Crystal & Space group & Case & Functional & Remark & Result & experiment \\
\hline
Cu2Hf & P6/mmm, #191 & - & DFT-r2SCAN & without LO-TO splitting & ω_max(Γ) 242 cm⁻¹ & - \\
VTi4 & I4/m, #87 & - & AM05 & - & density of states within about 0.2 eV of the Fermi energy 1.966 states/eV per atom & - \\
TaMo2TiSi4 & Pmm2, #25 & +1.5% uniaxial strain along [010] & LAK & - & density of states within about 0.2 eV of the Fermi energy 0.417 states/eV per atom & - \\
Zr2ScZn & P4mm, #99 & - & DFT-PBEsol & - & density of states within about 0.2 eV of the Fermi energy 1.109 states/eV per atom; ⟨vF⟩ 2.021 10⁵ m/s; Hill-averaged shear modulus GH 33.86 GPa; Hill Young's modulus EH 89.95 GPa; single-crystal elastic constant C11 124.0 GPa; single-crystal elastic constant C12 54.11 GPa & - \\
Sn2Ge9Pb & P3m1, #156 & - & DFT-HSE06 & - & average volume per atom 26 Å3/atom & - \\
PdFe & I4_1/amd, #141 & +1% biaxial strain in the (001) plane, other dimensions held & DFT-HSE06 & - & density of states within about 0.2 eV of the Fermi energy 0.621 states/eV per atom; spin polarisation of the electronic states near the Fermi level -62.63 %; largest atomic spin magnetic moment 3.530 Bohr magnetons; E_strain 2.626 meV atom⁻¹; direction-averaged in-plane stress σip (positive for tension) 3.123 GPa & unstrained PdFe (CuAuI type, P4/mmm): ordered moment 2.85 μB (for Fe) \\
SnCo2Mn & Fm-3m, #225 & -1.5% uniaxial strain along [110] & DFT-PBEsol & - & total magnetic moment per atom 1.3 μB per atom & unstrained SnCo2Mn (Fm-3m): saturation moment per atom 1.27 μB \\
PbIn2GeTe2 & Cm, #8 & - & rVV10 & - & lowest zone-center optical phonon frequency (negative if imaginary) 24.98 cm⁻¹ & - \\
Zn3CaSe4 & P-43m, #215 & - & DD-r²SCANH & - & calculated minimum vertical band gap 2.753 eV & - \\
VSe2 & R3m & at 2 GPa & r²SCAN+D3(BJ) & - & relative change in volume ΔV/V0 -4.501 % & - \\
Mo2VNb & P4/mmm, #123 & - & DFT (LDA) & - & density of states within about 0.2 eV of the Fermi energy 0.633 states/eV per atom; ⟨vF⟩ 6.911 10⁵ m/s & - \\
RhPtNi2Cu4 & Fmm2 & - & DFT-HSE06 & - & total magnetic moment per atom 0.4 μB per atom & - \\
ordered Sn0.5Si0.5 & Amm2, #38 & - & DFT-r2SCAN & - & average volume per atom 27 Å3/atom & - \\
Sn2PbSi5 & P-42m & -1.5% uniaxial strain along [001] & DFT-r2SCAN & - & lowest zone-center optical phonon frequency (negative if imaginary) 59.30 cm⁻¹ & - \\
Ga6P3Sb2As & Cm, #8 & - & r²SCAN+rVV10 & - & average electron effective mass 0.24 m_e & - \\
VWTiC3 & P3m1, #156 & +1% biaxial strain in the (10-10) plane, other dimensions held & OFR2 & - & calculated band gap 0.0 eV & - \\
Sr2La2O2Te3 & C2/m & - & r²SCAN+D4 & - & average ε∞ 5.900; static refractive index n(0) averaged over directions 2.429 & - \\
NbPtSe4 & P2/m, #10 & - & r²SCAN+D3(BJ) & - & density 7.436 g/cm^3; average nearest-neighbour interatomic distance 2.545 Å; a-axis lattice constant 5.909 Å; cell length b 3.641 Å; lattice parameter c 6.267 Å; angle β between the conventional lattice vectors a and c 90.54 degrees & - \\
NaSr2AsO & P4/mmm & - & r²SCAN+rVV10 & - & average electron effective mass 0.23 m_e & - \\
ordered Zn0.5Hg0.5S & P3m1, #156 & - & SevenNet-l3i5+D3(BJ) (machine-learned potential) & - & lowest zone-center optical phonon frequency (negative if imaginary) 21.15 cm⁻¹ & - \\
In4Ag & C2/m, #12 & - & DFT-PBEsol & - & calculated band gap 0.0 eV & - \\
Pt3CoRu2V2 & Fmmm, #69 & - & AM05 & doubtful: it includes the strain energy of another functional's geometry & ΔEf -0.3 eV atom⁻¹ & - \\
InScS2 & R-3m, #166 & - & DFT-PBEsol & doubtful: the gap is so narrow that the bands may be inverted & average electron effective mass 0.94 m_e & - \\
Li2CsSb & Pmmn, #59 & - & DFT-r2SCAN & - & ΔEf -0.7 eV atom⁻¹ & - \\
Sr2CoZnO2Se2 & P3m1 & -1.5% uniaxial strain along [11-20], other dimensions held & DFT-r2SCAN & not the ground state & largest atomic spin magnetic moment 2.331 Bohr magnetons; E_strain 1.685 meV atom⁻¹; uniaxial normal stress (compression negative) -1.784 GPa & - \\
AlCu4Ti & F-43m, #216 & - & PET-MAD-S 1.6 (machine-learned potential) & - & polycrystalline P-wave velocity 5.695 km/s; transverse elastic wave velocity in the polycrystal 2.946 km/s; ΘD (elastic) 417.6 K & - \\
RuO2 & P42/mnm & - & DFT-PBEsol & - & density of states within about 0.4 eV of the Fermi energy 0.682 states/eV per atom; polarization-averaged intraband plasma energy 3.650 eV; Drude ħω_p (ab-plane component) 3.649 eV; ħω_p,c 3.652 eV; ⟨ρλ⟩ (orientational average) 11.65 10⁻¹⁶ Ω m²; ρλ figure of merit for basal-plane transport 11.91 10⁻¹⁶ Ω m² & plasma energy 5.22 eV (Drude term of Drude-Lorentz fit, bulk), plasma energy 3.16 eV (in the basal plane, for light polarised along a, at 10 K and at room temperature, from optical reflectivity, on a single crystal) \\
ZrAu3 & P63/mmc & - & DFT-PBEsol & - & average volume per atom 18 Å3/atom & - \\
AgIr2In3 & P4/mmm, #123 & - & DFT-PBEsol & - & density of states within about 0.2 eV of the Fermi energy 0.362 states/eV per atom & - \\
Co7Ag & P4/mmm, #123 & - & DFT (LDA) & - & density of states within about 0.2 eV of the Fermi energy 1.244 states/eV per atom; spin polarisation of the electronic states near the Fermi level -72.66 %; largest atomic spin magnetic moment 1.605 Bohr magnetons & - \\
GaAgSTe & I2_12_12_1, #24 & - & DFT (LDA) & - & ΔEf -0.4 eV atom⁻¹ & - \\
LaInRb2S4 & P2/m, #10 & - & optPBE-vdW & - & hole effective mass (harmonic mean over directions) 0.690 m_e & - \\